DFT results

Hf3TaCu4 [P4/mmm] was studied in MACE-MPA-0 (machine-learned potential), where its bulk elastic modulus equals 128 GPa.
Within LDA, monoclinic CdMnSe2 [No. 8] ((001) biaxial strain, ε = +0.8%) is found to have an electron effective mass of 0.12 m_0.
orthorhombic Co3Pt2Rh [No. 25] was studied in LDA, where its average DOS within approximately ±0.2 eV of the Fermi level equals 1.372 states/eV per atom, its spin polarization around the Fermi energy equals -28.67 % and its largest on-site spin moment equals 1.798 μB.
tetragonal MoO6Sc2 [No. 121] was studied in PET-OMat-S (machine-learned potential), where its volume per atom equals 12.4 Å3/atom.
tetragonal Cu5Hg [No. 123] was studied in r2SCAN+D4+SOC, where its average DOS within approximately ±0.2 eV of the Fermi level equals 0.284 states/eV per atom and its energy relative to the P-62m phase equals 1.70 meV atom⁻¹.
ScAg2O4 [I41/a] (+2% biaxial strain in the (001) plane, other dimensions held) was studied in r²SCAN, where its average nearest-neighbour interatomic distance equals 2.111 Å, its distance from oxygen to the closest atom in its first coordination shell equals 2.087 Å and its distance from oxygen to the furthest atom in its first coordination sphere equals 2.359 Å.
Within GGA-PBEsol, LaScCu2O4 [P-3m1] is found to have a Voigt–Reuss–Hill shear modulus of 26.06 GPa, a VRH Young's modulus of 72.89 GPa, an elastic tensor component C11 of 152.4 GPa, an elastic tensor component C12 of 78.82 GPa and an elastic tensor component C13 of 98.36 GPa.
Within PET-OMat-S (machine-learned potential), monoclinic Al5CoCu3Ni [No. 8] is found to have a Voigt–Reuss–Hill shear modulus of 66.01 GPa, a VRH Young's modulus of 168.7 GPa, a VRH Poisson's ratio of 0.278, a polycrystalline longitudinal sound velocity of 6.260 km s⁻¹, a polycrystalline shear wave velocity of 3.472 km s⁻¹ and an elastic-constant Debye temperature T_D of 484.3 K.
rhombohedral BiCa2O6Os [No. 148] was studied in r²SCAN, where its electron effective mass equals 0.43 m_0.
AuAg [P21/m] was studied in PBEsol+SOC, where its average DOS within approximately ±0.2 eV of the Fermi level equals 0.265 states/eV per atom.
Tl2CaPbBr6 [Fm-3m] was studied in HSE06, where its enthalpy of formation equals -1.32 eV per atom.
Within HSE06, monoclinic Ag2O6PTa [No. 12] is found to have a crystal density of 6.281 g/cm3, an average nearest-neighbour interatomic distance of 1.763 Å, an a-axis lattice constant of 13.13 Å, a b-axis length of 6.493 Å, a cell length c of 6.510 Å and a cell angle beta (conventional cell) of 93.67 °.
Within MS2, tetragonal Ag2F8Mg [No. 97] (remark: doubtful: it includes the strain energy of another functional's geometry) is found to have an enthalpy of formation of -1.59 eV per atom.
monoclinic SSe3SnZr [No. 8] was studied in r2SCAN+rVV10, where its crystal density equals 5.173 g/cm3, its average nearest-neighbour interatomic distance equals 2.624 Å, its a-axis lattice constant equals 13.96 Å, its b-axis length equals 3.765 Å, its cell length c equals 6.603 Å and its cell angle beta (conventional cell) equals 117.6 °.
cubic perovskite O3SrTa [No. 221] ((110) biaxial strain, ε = +4.5%) was studied in r2SCAN+SOC, where its average DOS within approximately ±0.2 eV of the Fermi level equals 0.245 states/eV per atom, its strain energy per atom equals 46.66 meV atom⁻¹ and its ⟨σ_∥⟩ (tension positive) equals 12.26 GPa.
rhombohedral GdKTe2 [No. 166] ([1-100] axis strained by +1.5%, remaining dimensions unchanged) was studied in HSE06, where its calculated bandgap energy equals 1.69 eV.
cubic Cu3S4Zn [No. 215] was studied in r²SCAN, where its volume per atom equals 17.8 Å3/atom.
Within rVV10, C2H3N [P21/c] (at 6 GPa) is found to have a calculated min. direct gap of 5.821 eV.
tetragonal Cr2Rh3 [No. 139] was studied in MACE-MPA-0 (machine-learned potential) (remark: without LO-TO splitting), where its ω_max(Γ) equals 248 cm⁻¹.
triclinic C20H24N4O10 [No. 2] was studied in HSE06+D3, where its volume per atom equals 9.3 Å3/atom. Measurements on it find a volume of 9.40 Å³/atom (90 K, diffraction).
monoclinic AuCNO [No. 6] was studied in rev-vdW-DF2, where its calculated bandgap energy equals 0.50 eV.
trigonal Mn6SSeTe4 [No. 156] was studied in r²SCAN, where its volume per atom equals 29.5 Å3/atom.
Within rev-vdW-DF2, trigonal S2Se2SnZr [No. 156] ((0001) biaxial strain, ε = +2.4%) is found to have a m_h* (harmonic average over directions) of 0.569 m_0, a strain energy per atom of 11.10 meV atom⁻¹ and a ⟨σ_∥⟩ (tension positive) of 2.999 GPa.
Within r²SCAN, tetragonal Ba2O5Sc2 [No. 123] (at a pressure of 3 GPa) (remark: doubtful) is found to have a m_h* (harmonic average over directions) of 1.197 m_0.
cubic Pd4RuTa [No. 216] was studied in PBEsol+DMFT, where its calculated bandgap energy equals 0.00 eV.
Within SevenNet-l3i5+D3(BJ) (machine-learned potential), Ti3Si4C7 [R3m] (+2.4% biaxial strain in the (0001) plane) is found to have a volume per atom of 11.7 Å3/atom.
tetragonal FeSc4 [No. 87] was studied in GGA-PBEsol, where its volume per atom equals 20.1 Å3/atom.
Within PET-OMat-S (machine-learned potential), orthorhombic Co4Ga3V [No. 63] is found to have an enthalpy of formation of -0.27 eV per atom.
rhombohedral InPSeZn [No. 160] was studied in MACE-MPA-0+D3(BJ) (machine-learned potential), where its lowest Γ-point phonon frequency excluding acoustic modes (imaginary reported as negative) equals 47.83 cm⁻¹.
chalcopyrite As2CdGe was studied in r²SCAN (remark: doubtful: the gap is so narrow that the bands may be crossed or inverted), where its calculated bandgap energy equals 0.07 eV. Experimentally, it has a band gap of 0.57 eV.
rhombohedral Cd5S3SeTe [No. 160] (at a pressure of 2 GPa) was studied in GGA-PBEsol, where its average DOS within approximately ±0.2 eV of the Fermi level equals 0.146 states/eV per atom.
Within HLE17, tetragonal O8TiZr3 [No. 121] ((001) biaxial strain, ε = +1.6%) (remark: doubtful) is found to have a m_h* (harmonic average over directions) of 1.976 m_0.